DFT results

## LiInF2 (P4/mmm)
PBEsol results
remark: without LO-TO splitting
top zone-centre optical mode: 181 1/cm

## MgHgI4 (P-4m2)
PBE+D3(BJ) results
remark: without LO-TO splitting
top zone-centre optical mode: 300 1/cm

## 19H-SiC
PET-OMat-S+D3(BJ) (machine-learned potential) results
mean atomic volume: 10 Å³ per atom
experiment: volume = 10.34 Å³/atom (diffraction)

## monoclinic Lu4HfO4Se4 (C2/m)
MACE-MPA-0 (machine-learned potential) results
frequency of the lowest Γ-point optical mode (negative values denote imaginary frequencies): 57.96 1/cm

## FePd (R-3m)
r²SCAN+rVV10 results
magnetic moment: 1.6 μ_B/atom
experiment: FePd (alloy, Fm-3m): saturation moment per atom = 1.685 μB (magnetic induction)

## trigonal Ta4CN (P312)
PW91 results
electronic DOS in a window of about ±0.4 eV centered on the Fermi energy: 0.322 states/eV per atom

## wurtzite AlAs, lattice parameters set to GaAs values
HSE06@PBE results
theoretical bandgap: 2.4 eV
experiment: unstrained AlAs (F-43m): band gap = 2.16 eV

## MoSi2-type Au2Al, at 8 GPa
EAM (force field) results
frequency of the lowest Γ-point optical mode (negative values denote imaginary frequencies): 105.9 1/cm

## cubic PbF2
r²SCAN results
E_f: -2.6 eV atom⁻¹
experiment: formation enthalpy = -676.13 kJ/mol, or -2.3359 eV/atom (beta)

## trigonal Ti2CrS2Se4 (P3m1)
PBE results
remark: doubtful: it includes the strain energy of another functional's geometry
E_f: -1.0 eV atom⁻¹

## VMoN2 (R-3m)
LAK results
electronic DOS in a window of about ±0.2 eV centered on the Fermi energy: 0.786 states/eV per atom
⟨vF⟩: 4.103 10⁵ m/s

## tetragonal potassium bismuth hafnium sulfide (KBiHf2S6) (P4/mmm)
LAK results
remark: doubtful: it includes the strain energy of another functional's geometry
E_f: -1.2 eV atom⁻¹

## CaCdAsI (Pmm2), on the lattice of CaMgAsI
WC results
remark: without LO-TO splitting
top zone-centre optical mode: 258 1/cm

## orthorhombic Si2GeO6 (C222)
PBE results
electron effective mass: 0.54 m₀

## orthorhombic lead indium niobium oxide (Pb2InNbO6) (Amm2)
MACE-MPA-0 (machine-learned potential) results
bulk elastic modulus: 81 GPa

## trigonal W4TiCN4 (P3m1)
PBE results
lattice constant a: 2.887 Å
c: 14.29 Å
density: 13.70 g cm⁻³
mean nearest-neighbor separation: 2.176 Å